Calculated properties

According to the RPA on the volume (on r²SCAN's orbitals), CdHfLi$_{2}$MgO$_{5}$ (Cm) has a RPA equilibrium volume of 10.43 Å³ per atom.
At the the RPA on the volume (on r²SCAN's orbitals) level, B$_{14}$Se$_{5}$ (Cm) shows a RPA equilibrium volume of 12.90 Å³ per atom.
According to the RPA on the volume (on r²SCAN's orbitals), Fr$_{6}$STe$_{2}$ (P$\bar{6}$2m) has a RPA equilibrium volume of 48.80 Å³ per atom.
According to the RPA on the volume (on r²SCAN's orbitals), AuCoO$_{2}$ (R$\bar{3}$m) has a RPA equilibrium volume of 11.11 Å³ per atom.
According to the RPA on the volume (on r²SCAN's orbitals), BCo$_{2}$Ir (Cmcm) has a RPA equilibrium volume of 10.45 Å³ per atom.
According to the RPA on the volume (on r²SCAN's orbitals), AlBe$_{4}$Mn (P$\bar{6}$m2) has a RPA equilibrium volume of 9.34 Å³ per atom.
According to the RPA on the volume (on r²SCAN's orbitals), C$_{2}$MoTc (R$\bar{3}$m) has a RPA equilibrium volume of 10.08 Å³ per atom.
According to the RPA on the volume (on r²SCAN's orbitals), HNO$_{3}$Si$_{2}$ (R3m) has a RPA equilibrium volume of 15.65 Å³ per atom.
According to the RPA on the volume (on r²SCAN's orbitals), Ag$_{2}$S (Cmcm) has a RPA equilibrium volume of 19.84 Å³ per atom. In experiments on Ag2S (P21/c), the volume is 18.93 Å³/atom (diffraction).
At the the RPA on the volume (on r²SCAN's orbitals) level, AlN$_{7}$O$_{2}$Si$_{5}$Sr (P1) shows a RPA equilibrium volume of 12.23 Å³ per atom.
At the the RPA on the volume (on r²SCAN's orbitals) level, La$_{3}$O$_{6}$Y (C2/m) shows a RPA equilibrium volume of 15.64 Å³ per atom.
According to the RPA on the volume (on r²SCAN's orbitals), MgSO3·5H2O (P1) has a RPA equilibrium volume of 8.37 Å³ per atom.